Calculated properties

HSE06 run on CuAlGaS3Br (space group Cm), strained +1.5% in shear between [001] and [010] finished: calculated minimum vertical band gap = 2.497 eV
HISS run on Cd6HfO8 (space group Fm-3m) finished: elastic stiffness constant C44 = 58.21 GPa, ν_VRH = 0.332, speed of sound (longitudinal, polycrystalline) = 5.082 km s⁻¹, transverse sound velocity v_t of the polycrystalline aggregate = 2.548 km s⁻¹, Debye temperature from elastic constants = 356.5 K
MVS run on CaBe5As4 (space group P-3m1) finished: electron effective mass m* = 0.47 m0
HSE06 run on VRhZn (space group P4/nmm) (remark: without LO-TO splitting) finished: maximum zone-center phonon frequency (no LO-TO splitting) = 371 1/cm
GAM run on In6P3Sb2As (space group C2/m) finished: formation energy per atom = 0.32 eV/atom
PET-OMat-S (machine-learned potential) run on AlB3P2As2 (space group P3m1), +2% biaxial strain in the (0001) plane finished: min. optical phonon freq. at Γ (imag. as negative) = 68.86 1/cm
optB86b-vdW run on CmPt2 (space group Fd-3m) finished: N(E) within ~0.2 eV of E_F = 0.484 states/eV per atom, near-E_F spin polarization = -0.42 %, largest single-site spin moment (m_max) = 6.679 μB
LDA run on RbCaSbCl6 (space group P312) (remark: doubtful: it relaxed to a cell whose proportions differ from the given one's by over 8%; without LO-TO splitting) finished: maximum zone-center phonon frequency (no LO-TO splitting) = 270 1/cm
PBEsol run on magnesium cyanamide (MgCN2) (space group P63/mmc) (remark: doubtful: two programs disagree under PBEsol) finished: direction-averaged lattice contribution to the thermal conductivity at 300 K = 21.79 W m-1 K-1, lattice thermal conductivity perpendicular to the c axis at 300 K = 21.65 W m-1 K-1, κ_L,c(300 K) = 22.06 W m-1 K-1, lattice thermal conductivity (κ_xx + κ_yy + κ_zz)/3 at 300 K with one isotope per element = 22.38 W m-1 K-1
optB88-vdW run on CsSrInBr6 (space group P312) (remark: doubtful: it relaxed to a cell whose proportions differ from the given one's by over 8%) finished: volume = 41.2 Å³/atom
r²SCAN run on Ag2FeSnS4 (space group Fmm2) finished: volume = 22.8 Å³/atom [lab value: Ag2FeSnS4 (I-42m): volume = 22.57 Å³/atom (diffraction)]
PBEsol run on CdCo2P2 (space group I4/mmm), -0.75% (100) biaxial strain finished: volume = 12.9 Å³/atom
r²SCAN run on T′-lanthanum cuprate, -0.75% (100) biaxial strain (remark: without LO-TO splitting) finished: maximum zone-center phonon frequency (no LO-TO splitting) = 496 1/cm [lab value: unstrained La2CuO4 (Cmce): highest zone-centre phonon = 684 cm⁻¹ (10 K, infrared reflectance with Kramers-Kronig analysis)]
HSE06 run on ZnIn2SnO6 (space group R3), -1.2% uniaxial strain along [0001] finished: calculated minimum vertical band gap = 3.027 eV
LDA (VWN) run on AlRuGa (space group Pmmm) finished: calculated band gap E_g = 0.00 eV
r²SCAN+D3(BJ) run on zinc silicon nitride (ZnSiN2) (space group R3m), under 5 GPa pressure finished: ΔV/V = -2.368 %